Calculations on trigonal Y$_{2}$H$_{2}$O [P$\bar{3}$m1] with r2SCAN yield a cell volume per atom of 12.3 A^3/atom.
With r²SCAN+D4, we obtain for rhombohedral SbOF (antimony(III) oxyfluoride) [R3] a cell volume per atom of 19.4 A^3/atom. As measured, SbOF (Pnma) has a volume of 16.62 Å³/atom (diffraction).
With r²SCAN+D4, we obtain for monoclinic Li$_{2}$C$_{3}$O$_{6}$(OH)$_{2}$ [C2/m] a cell volume per atom of 11.8 A^3/atom.
Calculations on LaLuSc2O6 [Pmc21] with r2SCAN yield a cell volume per atom of 12.6 A^3/atom.